Simulation summary

BaHfAs2O8 [C2/m], at 8 GPa by HSEsol => calculated smallest direct gap 5.886 eV
ordered In$_{0.75}$Ga$_{0.25}$P [No. 38] by DFT-HSE06 => calculated smallest direct gap 1.423 eV; vs experiment: In0.75Ga0.25P (P63mc): band gap = 1.6 eV (nanostructure, 10 K, photoluminescence assigned to band-to-band emission)